Simulation summary

With PBE0, we obtain for Hg2Zn2SSe3 in No. 160 a calculated band gap of 1.3 eV. With HSE06, we obtain for Al5Ga2P7 in No. 160 (+1% uniaxial strain parallel to [11-20]) a calculated band gap of 2.2 eV. Calculations on TaLaBa2O6 in No. 14 (+2.25% shear deformation between [001] and [010]) with PBEsol (remark: doubtful) yield a hole mass (harmonic mean over directions) of 1.502 m_e. Calculations on sulfurous anhydride in No. 9 with HSE06+D3 yield a volume of 20 Å³ per atom. As measured, SO2 (Aea2) has a volume of 18.45 Å³/atom (143 K, diffraction).